First-principles data

formula & symmetry & method & calculated bandgap [eV] & observed \\
\hline
Bi2Ga4O9 & Pbam & DFT (r2SCAN) & 3.43 & band gap 2.75 eV (powder) \\
palladium gold oxide PdAuO$_2$ & #10 & HSE06 with spin-orbit coupling & 0.63 & - \\
Cu3TaTe2Se2 & Cmm2 & hybrid DFT (HSE06) & 1.83 & - \\
mercury gallium oxide HgGa$_2$O$_4$ & #227 & evGW0 & 2.60 & - \\
half-Heusler LiMgSb & F-43m & r²SCAN+rVV10 & 1.47 & - \\
orpiment (As$_2$S$_3$) & - & hybrid DFT (HSE06) & 2.72 & band gap 2.5 eV (monoclinic) \\
calcium yttrium beryllium oxide CaY$_2$BeO$_5$ & #62 & hybrid DFT (HSE06) & 4.78 & - \\
V2Ru3In & P4/mmm & DFT (r2SCAN) & 0.00 & - \\